Calculated properties

- NaLiNb2O6 [R3]: DFT-PBE static relative permittivity 36.3
- Fe2Pt3Pd3 [P4mm]: DFT-PBEsol density of states within about 0.2 eV of the Fermi energy 1.064 states/eV per atom, spin polarization near the Fermi level -42.11 %, largest local magnetic moment (spin contribution) 3.212 μ_B
- hcp Sn, pressure: 3 GPa: SevenNet-0 (machine-learned potential) cell volume per atom 26.4 A^3/atom; vs expt.: Sn (I41/amd) at ambient pressure: volume = 27.06 Å³/atom (298 K, diffraction)
- trigonal PbGe5C2 [P3m1], pressure: 16 GPa: DFT-PBEsol (remark: doubtful: the k-mesh, or the interpolation on it, may be too coarse) density of states within about 0.2 eV of the Fermi energy 0.255 states/eV per atom
- trigonal ordered Hg0.25Zn0.75Te [P3m1], (11-20)-plane biaxial strain: +1.5%: Stillinger-Weber (force field) energy difference ΔE with respect to the unstrained lattice 3.173 meV/atom, mean in-plane stress σ_∥ (positive = tensile) 1.119 GPa
- orthorhombic KCoAlF6 [Imma]: DFT-r2SCAN net spin moment 0.00 μB/atom
- TiC [P3m1]: DFT-PBE computed energy band gap 0.00 eV
- WMoS4, sheet, +1.6% uniaxial strain along a shortest lattice vector: DFT-PBEsol energy difference ΔE with respect to the unstrained lattice 3.057 meV/atom, uniaxial stress (tension positive) 2.103 N/m
- monoclinic SnWO5 [Cm]: PET-MAD-S 1.6 (machine-learned potential) frequency of the lowest Γ-point optical mode (negative values denote imaginary frequencies) 88.77 1/cm
- HfVSe2Te2, sheet, +2% uniaxial strain along a shortest lattice vector: DFT-PBE unit-cell parameter a 3.771 Å, b-axis lattice constant 6.345 Å, average nearest-neighbor distance ⟨d_NN⟩ 2.641 Å, thickness between the outermost atoms 3.395 Å, shortest Hf nearest-neighbour distance 2.610 Å, longest center-to-vertex distance in the Hf coordination polyhedron 2.918 Å
- HfPtS2Se2, sheet, +3.2% biaxial strain in its plane: DFT-r2SCAN (remark: doubtful) electron affinity (EA) 5.28 eV
- tetragonal Pb3Mg3S2Se4 [P4mm]: DFT-r2SCAN cell volume per atom 24.7 A^3/atom
- hexagonal InAlO3 [P6_3/mmc], same cell size and shape as InGaO3: GW (G₀W₀@PBE) computed min. direct gap 3.813 eV
- Ho4GdGa9Al6 [R-3m]: PBE+U unit-cell parameter a 6.122 Å, c 35.68 Å
- cubic C [Fd-3m]: GW (G₀W₀@LDA) computed energy band gap 5.59 eV; vs expt.: band gap = 5.47 eV (diamond, undoped)
- beta-ZnP2O6, uniaxial strain ∥ [100]: +1%: DFT-PBEsol unit-cell parameter a 7.757 Å, b-axis lattice constant 7.649 Å, c 16.41 Å, density 3.048 g cm⁻³, average nearest-neighbor distance ⟨d_NN⟩ 1.564 Å, shortest O nearest-neighbour distance 1.489 Å; vs expt.: ZnP2O6 (Cc): a = 7.635, b = 7.608, c = 16.335 Å (single crystal, 293 K, single-crystal X-ray diffraction, on the paper's own axes); unstrained ZnP2O6 (amorphous): density = 2.88 g/cm³ (melt-quenched glass)
- tetragonal HfNbCN [P4/mmm]: DFT-PBE ΔE_f -1.13 eV/atom
- tetragonal Fe6CoPt [P4/mmm], (001)-plane biaxial strain: +3%: DFT-PBEsol cell volume per atom 12.0 A^3/atom
- tetragonal Pt6ZnSi [P4/mmm]: DFT-PBEsol density of states within about 0.2 eV of the Fermi energy 0.654 states/eV per atom
- trigonal Ge2ScGaTe5 [P3m1]: DFT-PBEsol density of states within about 0.2 eV of the Fermi energy 0.399 states/eV per atom
- HfTaNb2Si4 [Pmmm], at 10 GPa: PW91 density of states within about 0.2 eV of the Fermi energy 0.457 states/eV per atom
- rhombohedral ordered AlP0.5As0.5 [R3m]: DFT-HSE06 computed energy band gap 2.06 eV
- rhombohedral Ti4CN3 [R-3m], under biaxial strain of -4.5% in the (0001) plane, other dimensions fixed: DFT-PBE average nearest-neighbor distance ⟨d_NN⟩ 2.064 Å, shortest N nearest-neighbour distance 2.060 Å, longest center-to-vertex distance in the N coordination polyhedron 2.091 Å
- BiSe [Fm-3m]: DFT-PBE unit-cell parameter a 6.157 Å, density 8.196 g cm⁻³, average nearest-neighbor distance ⟨d_NN⟩ 3.078 Å; vs expt.: a = 5.99 Å (halite, 298 K); BiSe (nevskite, P-3m1): density = 8.31 g/cm³
- tetragonal perovskite SrSnO3: HSE06@PBE computed energy band gap 3.39 eV; vs expt.: SrSnO3 (Pnma): band gap = 3.93 eV
- yavapaiite-type BaMoP2O8, uniaxial strain ∥ [001]: +2%: DFT (LDA) net spin moment 0.17 μB/atom
- orthorhombic ZnSiP2 [Fdd2]: DFT-PBE computed energy band gap 1.35 eV; vs expt.: ZnSiP2 (chalcopyrite, I-42d): band gap = 2.05 eV (single crystal, 298 K, approximate value)
- monoclinic WSSe [P2/m], same cell size and shape as CrSSe: TPSS density of states within about 0.2 eV of the Fermi energy 0.317 states/eV per atom
- tetragonal Fe2CoPt5Ni2 [P4mm]: EAM (force field) isotropic shear modulus μ (Hill approximation) 57.08 GPa, Hill Young's modulus E_H 157.4 GPa, single-crystal elastic constant C11 316.9 GPa, single-crystal elastic constant C12 154.4 GPa, single-crystal elastic constant C13 198.2 GPa, single-crystal elastic constant C33 226.2 GPa
- tetragonal InGa2P3 [I-4m2], under biaxial strain of +2.25% in the (110) plane, other dimensions fixed: HSE06@PBE computed min. direct gap 1.666 eV
- hexagonal ZnIn2PbO6 [P-6m2]: MACE-MPA-0 (machine-learned potential) ΔE_f -1.32 eV/atom
- monoclinic CrVS4 [P2/m], under biaxial strain of -4.5% in the (001) plane, other dimensions fixed: PBE+D3(BJ) average nearest-neighbor distance ⟨d_NN⟩ 2.281 Å, shortest V nearest-neighbour distance 2.290 Å, longest center-to-vertex distance in the V coordination polyhedron 2.300 Å